First-principles data

compound  space group  theory  V/N [Å3/atom]  lab value
trigonal Cd3Hg3SSe5  P3m1  PET-OMAD-S (machine-learned potential)  27.9  -
rock-salt LaAs  Fm-3m  PET-OMAD-S (machine-learned potential)  28.9  volume 28.72 Å³/atom (diffraction)